Simulation summary

compound & symmetry & case & theory & remark & net spin moment [μB per atom] & experimental value \\
\hline
tetragonal FeLi2Te2 & P-4m2, no. 115 & (001) biaxial strain, ε = +1% & LDA & not the ground state & 0.8 & - \\
Cr2HF & P-4m2 & at 3 GPa & PBE & not the ground state & 1.0 & - \\
CuGaO2 & P3m1 & +1% biaxial strain in the (0001) plane & LDA & - & 0.0 & - \\
CuV2S4 & Fd-3m & at 4.5 GPa & PBEsol & - & 0.0 & - \\
PbFe2GeI2 & - & 2D form, with the lattice vectors of Al2PbGeI2 & PBEsol & - & 0.9 & - \\
tetragonal Ga3Ni12Hf & P4/mmm, no. 123 & - & r2SCAN & - & 0.2 & - \\
Cr2MnSb3 & P-3m1 & -1% biaxial strain in the (0001) plane & PBEsol & - & 1.3 & - \\
Fe3CoPt3Ni5 & Pmm2 & +2% biaxial strain in the (001) plane & PBE & - & 1.3 & - \\
trigonal VTi2S2Se4 & P3m1, no. 156 & - & rev-vdW-DF2 & - & 0.1 & - \\
monoclinic VHf2S6 & C2/m, no. 12 & (010) biaxial strain, ε = +3.6% & LDA & - & 0.1 & - \\
monoclinic NiCd7O8 & Cm, no. 8 & - & r2SCAN & - & 0.1 & - \\
FePt & R-3m & spins ferromagnetic & PBEsol & - & 1.6 & FePt (P4/mmm): saturation moment per atom 1.7 μB (magnetization) \\
monoclinic V2CuAs2O10 & P21/c, no. 14 & - & PBE+U & - & 0.1 & - \\
tetragonal NiCo2Ti & P4/mmm, no. 123 & - & LDA & - & 0.3 & - \\
monoclinic Ir3Mn3La2Ge4 & P2/m, no. 10 & (001) biaxial strain, ε = +1.5% & PBE & - & 0.6 & - \\
rhombohedral InCuF4 & R-3m, no. 166 & - & PBEsol & - & 0.0 & - \\